Calculated properties

formula & space group & case & functional & remark & result & observed \\
\hline
HfCr4Al3 intermetallic & P4/mmm, #123 & - & DFT-r2SCAN & - & lowest zone-centre optic mode frequency (negative when imaginary) 101.0 1/cm & - \\
Rh4Ni3PtGe4 (rhodium nickel platinum germanide) & P-43m, #215 & at 9 GPa & vdW-DF-cx & - & DOS near E_F (about ±0.4 eV) 0.434 states/eV per atom & - \\
BaNb2O6 & Pmma & - & DFT-r2SCAN & - & formation energy from the elements -3.1 eV per atom & - \\
Ni4In3Sn3Sb2 (nickel indium tin antimonide) & R3m, #160 & - & MACE-MPA-0 (machine-learned potential) & - & average volume per atom 21 Å³ per atom & - \\
AgAuBi8 intermetallic & C222, #21 & - & DFT-PBEsol & - & refractive index n (λ = 589 nm) 2.790; refractive index n (λ = 193 nm) 0.667; imaginary part of the refractive index at 193 nm 1.988 & - \\
PbCd3SSe3 & P3m1, #156 & - & DFT-HSE06 & - & calculated band gap E_g 1.9 eV & - \\
Fe3Pt8 intermetallic & C2/m, #12 & - & AM05 & - & DOS near E_F (about ±0.4 eV) 0.995 states/eV per atom; spin polarisation of the electronic states near the Fermi level -14.07 %; maximum local spin moment 3.132 μB & - \\
PtS2O8 & C2/m, #12 & - & RS-DDH & - & calculated lowest direct band-gap energy E_dir 4.618 eV & - \\
CsGeO6Cl & P312, #149 & - & vdW-DF3-opt2 & - & average volume per atom 15 Å³ per atom & - \\
KTlBr2 (potassium thallium bromide) & R-3m, #166 & - & DFT-HSE06 & - & ρ_calc 4.418 g/cc; average nearest-neighbor distance ⟨d_NN⟩ 3.346 Å; unit cell dimension a 4.744 Å; cell parameter along the c axis 23.33 Å; average distance from the Br site to its 6 nearest neighbors 3.359 Å & - \\
C3H9In & P42/n, #86 & at 4.5 GPa & r2SCAN+D3(BJ) & - & average volume per atom 8 Å³ per atom & C3H9In (P42/n) at ambient pressure: volume 10.27 Å³/atom (100 K, diffraction) \\
SnPtS4 (tin platinum sulfide) & P-4m2, #115 & - & DFT-r2SCAN & - & average volume per atom 22 Å³ per atom & - \\
HgCl (mercury chloride) & I4/mmm, #139 & - & evGW@r2SCAN & - & calculated band gap E_g 5.0 eV & band gap 3.5 eV \\
KCuH3 (potassium copper hydride) & P63/mmc, #194 & - & DFT-HSE06 & doubtful: the run may have ended in a false, metastable or unconverged electronic or spin state & calculated band gap E_g 0.0 eV & - \\
3R graphite (C) & - & at 8 GPa & DFT (LDA) & - & average volume per atom 7 Å³ per atom & C (R-3m) at ambient pressure: volume 8.74 Å³/atom (diffraction) \\
UFe2P2 (uranium iron phosphide) & P4/nmm, #129 & +1.5% biaxial strain in the (001) plane, other dimensions held & DFT-PBEsol & - & DOS near E_F (about ±0.2 eV) 1.048 states/eV per atom; spin polarisation of the electronic states near the Fermi level 46.43 %; maximum local spin moment 0.408 μB; total energy per atom referenced to zero strain 8.946 meV per atom; avg. in-plane stress (+ = tension) 6.979 GPa & - \\
H2NiO2 & P-3m1 & - & rev-vdW-DF2 & - & elastic stiffness constant C44 35.90 GPa; maximum local spin moment 1.587 μB; Poisson's ratio (Voigt–Reuss–Hill average) 0.239 & ordered moment 2 μB (beta, brucite type, powder, for Ni, neutron diffraction) \\
CaLaMg4Cu4 intermetallic & P-1, #2 & on the lattice of CaScMg4Cu4 & DFT-HSE06 & - & DOS near E_F (about ±0.2 eV) 0.412 states/eV per atom & - \\
TaWMo4CuIr & Pmm2, #25 & +3% biaxial strain in the (010) plane, other dimensions held & DFT-HSE06 & doubtful: the average over energy may be far from the value at the Fermi level itself, and can even change the other way & DOS near E_F (about ±0.2 eV) 0.635 states/eV per atom & - \\
Ag8Ni intermetallic & I4/mmm, #139 & +3% biaxial strain in the (001) plane, other dimensions held & DFT-HSE06 & doubtful & DOS near E_F (about ±0.2 eV) 0.250 states/eV per atom & - \\
Mg7Se5Te2 & R3m, #160 & +1% uniaxial strain along [11-20] & DFT-r2SCAN & - & unit cell dimension a 4.297 Å; cell parameter along the c axis 73.77 Å; ρ_calc 3.439 g/cc; average nearest-neighbor distance ⟨d_NN⟩ 2.599 Å; minimum first-shell distance around Mg 2.571 Å; longest Mg–X distance (X = first-shell neighbor) 2.790 Å & - \\
ZrNiGe (zirconium nickel germanide) & Pnma, #62 & -1% uniaxial strain along [010] & DFT-PBEsol & - & DOS near E_F (about ±0.4 eV) 0.467 states/eV per atom; total energy per atom referenced to zero strain 0.858 meV per atom; uniaxial normal stress (compression negative) -1.813 GPa & - \\
BaPbSn2O6 (barium lead tin oxide) & Amm2, #38 & +0.5% biaxial strain in the (001) plane & PET-OMat-S (machine-learned potential) & - & average volume per atom 15 Å³ per atom & - \\
La2YBiTe2 (lanthanum yttrium bismuth telluride) & Imm2, #44 & - & DFT-r2SCAN & - & DOS near E_F (about ±0.2 eV) 0.543 states/eV per atom & - \\